ordered Si0.5Ge0.5 in P3m1 / HSE06 hybrid DFT / lowest optical phonon at the zone centre (negative if imaginary): 61.93 cm⁻¹
Hf2S4Se2Sn in P3m1 / r2SCAN+D3(BJ) / lattice constant a: 3.686 Å / lattice constant c: 18.05 Å / density: 5.955 g/cm³ / mean distance to the nearest neighbour: 2.582 Å
intermetallic W2TaAl3 in Cmmm / PET-OMat-S (machine-learned potential) / shear modulus (Hill average): 76.67 GPa / Young's modulus (Hill average): 201.4 GPa / Poisson's ratio (Hill average): 0.313 / longitudinal speed of sound in a polycrystal: 5.073 km/s / transverse speed of sound in a polycrystal: 2.646 km/s / elastic Debye temperature: 350.4 K
lanthanum gold silicide (La2AuSi) in Pmmm / r2SCAN meta-GGA / energy of formation: -0.7 eV per atom
intermetallic Sr2BaCd in P4mm / HSE06 hybrid DFT / energy of formation: -0.1 eV per atom
HgLaOSb in P4/nmm, on the lattice of LaHgAsO / HSE06 hybrid DFT (remark: without LO-TO splitting) / top optical phonon: 384 cm⁻¹
barium silver copper antimonide (Ba2AgCuSb2) in P-6m2 / MS2 (remark: doubtful: it includes the strain energy of another functional's geometry) / energy of formation: -0.7 eV per atom
ordered Mg0.5Zn0.5Hf0.5Ti0.5N2 in P2/m, +1.2% biaxial strain in the (001) plane / r2SCAN meta-GGA (remark: without LO-TO splitting) / top optical phonon: 690 cm⁻¹
α-F2Pb / HSE06+BSE / binding energy of the lowest direct exciton: 0.669 eV / energy of the lowest bright exciton: 5.149 eV / refractive index at 589 nm with excitons: 2.053 [measured: refractive index = 1.83 (orthorhombic, powder, average index)]
intermetallic Ta4Re in R-3m / HSE06 hybrid DFT / energy of formation: -0.3 eV per atom
lanthanum magnesium zinc nitride (La2MgZnN) in P4/mmm, at 1.5 GPa / r2SCAN meta-GGA / lowest optical phonon at the zone centre (negative if imaginary): -48.72 cm⁻¹
Mg7Sb in P-6m2 / r2SCAN meta-GGA / lattice constant a: 6.310 Å / lattice constant c: 5.238 Å / density: 2.683 g/cm³ / mean distance to the nearest neighbour: 3.133 Å
intermetallic PtLiZn in I4mm / DFT (PBEsol) / volume: 13 Å³ per atom
HInS in P-6m2 / HSE06 hybrid DFT / computed band gap: 0.0 eV
gallium niobium oxide (GaNbO4) in I-4m2 / DFT (PBEsol) / elastic Debye temperature: 445.5 K
magnesium lead tin telluride (MgPb2Sn3Te6) in C2/m / HSE06 hybrid DFT / computed smallest direct gap: 1.078 eV
SrSiN2 in I-42d / DFT (PBEsol) / volume: 13 Å³ per atom [measured: SrSiN2 (P21/c): volume = 13.81 Å³/atom (diffraction)]
As2In5N3 in C2 / HSE06 hybrid DFT / volume: 20 Å³ per atom
Pb4MgTeSe4 in I4/m / HSE06 hybrid DFT / computed smallest direct gap: 1.570 eV
Pb3MgSeTe3 in Amm2 / PET-OMAD-S (machine-learned potential) / shear modulus (Hill average): 18.29 GPa / Young's modulus (Hill average): 46.95 GPa / Poisson's ratio (Hill average): 0.284 / longitudinal speed of sound in a polycrystal: 2.845 km/s / transverse speed of sound in a polycrystal: 1.563 km/s / elastic Debye temperature: 165.7 K
MgSiS3 in R-3 / rVV10 / energy of formation: -0.9 eV per atom
B19 VPt in Pmma / vdW-DF / volume: 15 Å³ per atom [measured: VPt (P4/mmm): volume = 14.08 Å³/atom (diffraction)]
InB3P2As2 in Amm2 / RPA@r2SCAN (remark: doubtful: it includes the strain energy of another functional's geometry) / energy of formation: 0.1 eV per atom
gamma′-Co3Ti / DFT (PBEsol) / mean Fermi velocity: 2.302 10⁵ m/s